Simulation summary

DFT-HSE06 gives hexagonal Mn-Cu-In compound MnCu4In [P63mc, #186] a DOS within ~0.4 eV of E_F of 0.227 states/eV per atom, a spin polarisation in the vicinity of the Fermi level of 14.46 % and a largest single-site spin moment (m_max) of 4.504 μB. As measured, it has an ordered moment of 4.5 μB (for Mn, at 22 K, by neutron diffraction). DFT-r2SCAN predicts that neutral antisite nickel on the silicon sublattice (Ni_Si) (next to 8 Co and 2 Ni) in orthorhombic cobalt nickel silicide Co3NiSi2 [Pmn21, #31] (24-atom cell) has a DOS within ~0.4 eV of E_F of 0.605 states/eV per atom, a spin polarisation in the vicinity of the Fermi level of -40.05 %, a total spin magnetic moment of the cell of 13.7 μB and a largest single-site spin moment (m_max) of 1.401 μB. DFT-PBEsol predicts that Si substituting for Ga in Co7Ga [Fm-3m] (1 in 4) has a DOS within ~0.4 eV of E_F of 1.384 states/eV per atom, a spin polarisation in the vicinity of the Fermi level of -50.87 % and a largest single-site spin moment (m_max) of 1.519 μB. DFT-PBEsol gives a neutral Cu-on-Rh antisite in Rh4Cu5 [I4/mmm] (27-atom cell) a DOS within ~0.4 eV of E_F of 1.055 states/eV per atom. DFT-HSE06 predicts that a gold-on-molybdenum substitution (Au_Mo) in cubic Mo-Ir compound Mo3Ir [Pm-3n, #223] (1 in 24) has a DOS within ~0.4 eV of E_F of 0.704 states/eV per atom. DFT-PBEsol gives neutral antisite indium on the gallium sublattice (In_Ga) in triclinic La-In-Ga compound La3In3Ga [P-1, #2] (28-atom cell) a DOS within ~0.4 eV of E_F of 0.911 states/eV per atom. DFT (LDA) gives a phosphorus-on-nitrogen substitution (P_N) in cubic zirconium indium nitride Zr6In2N [Fm-3m, #225] (1 in 4) a DOS within ~0.4 eV of E_F of 0.957 states/eV per atom. rev-vdW-DF2 predicts that hexagonal Y-Pt-Ni compound YPt3Ni2 [P6/mmm, #191] has a DOS within ~0.4 eV of E_F of 0.871 states/eV per atom.